First-principles data

Crystal & Space group & Case & Theory & Result & measured \\
\hline
GaB$_{3}$N$_{3}$P & Pmm2 & external pressure of 4 GPa & rev-vdW-DF2 & lattice constant a 2.800 Å; lattice constant b 6.054 Å; lattice constant c 5.056 Å; density 3.394 g/cm³; mean distance to the nearest neighbour 1.546 Å; shortest distance from P to its first shell of neighbours 1.776 Å & - \\
ordered Si$_{0.625}$Ge$_{0.375}$ & P$\bar{4}$3m & (111) in-plane biaxial strain of +2.4% & PBE & lattice constant a 5.640 Å; density 3.319 g/cm³; mean distance to the nearest neighbour 2.413 Å; shortest distance from Ge to its first shell of neighbours 2.424 Å; longest distance from Ge to its first shell of neighbours 2.462 Å; strain normal to the (111) plane -0.833 % & - \\
rutile tin(IV) oxide & - & (001) in-plane biaxial strain of +3% & LDA & mean in-plane stress, positive in tension 8.468 GPa & - \\
Hf$_{2}$CN & P4/mmm & (001) in-plane biaxial strain of -2.4% & PBE & lowest optical phonon at the zone centre (negative if imaginary) 155.0 cm⁻¹ & - \\
titanium nickelide & P4/nmm & - & PBE & density of states within about 0.2 eV of the Fermi level 1.222 states/eV per atom & - \\
niobium(IV) oxide & I4$_{1}$/a & -2.4% strain applied along the [001] axis & r²SCAN & mean transverse strain 0.843 % & - \\
CuCdS2 & C2/m & on the lattice of CuZnS2 & PBEsol & mean distance to the nearest neighbour 2.273 Å; mean distance from the Cd site to its 6 nearest neighbours 2.594 Å & - \\
Ti$_{3}$Co$_{3}$Ge$_{2}$Si & P$\bar{6}$ & - & MACE-MPA-0 (machine-learned potential) & lowest optical phonon at the zone centre (negative if imaginary) 83.85 cm⁻¹ & - \\
Hf2TiS6 & C2/m & - & LDA & mean electron mass 0.65 electron masses & - \\
Sc$_{2}$AlP$_{3}$ & P$\bar{6}$m2 & external pressure of 10 GPa & PBEsol & volume 16.4 Å³ per atom & - \\
ScTiCN & R3m & - & PET-MAD-S 1.6 (machine-learned potential) & shear modulus (Hill average) 173.7 GPa; Young's modulus (Hill average) 412.6 GPa; elastic constant C11 448.9 GPa; elastic constant C12 107.1 GPa; elastic constant C13 99.38 GPa; elastic constant C33 472.2 GPa & - \\
moschelite (dimercury diiodide) & I4/mmm & - & HSE03 & theoretical band gap 2.07 eV & band gap = 2.37 eV (at 300 K, by optical absorption, on a single crystal) \\
B2PN & - & sheet, -1.5% biaxial strain in its plane & HSE03 & theoretical band gap 2.36 eV & - \\
AlB$_{2}$N$_{3}$ & Cmc2$_{1}$ & external pressure of 16 GPa & AM05 & mean electron mass 0.86 electron masses & - \\
tetragonal SrTiO3 & I4/mcm & -0.75% biaxial strain in the (001) plane & PBEsol & lowest optical phonon at the zone centre (negative if imaginary) -86.78 cm⁻¹; mean electronic relative permittivity 6.361; long-wavelength refractive index (mean over directions) 2.522 & unstrained SrTiO3 (Pm-3m): electronic permittivity = 6.1 (from refractive index squared), refractive index = 2.41 (visible light) \\
KNbF$_{3}$ & Pm$\bar{3}$m & external pressure of 12 GPa & LDA & density of states within about 0.2 eV of the Fermi level 0.996 states/eV per atom & - \\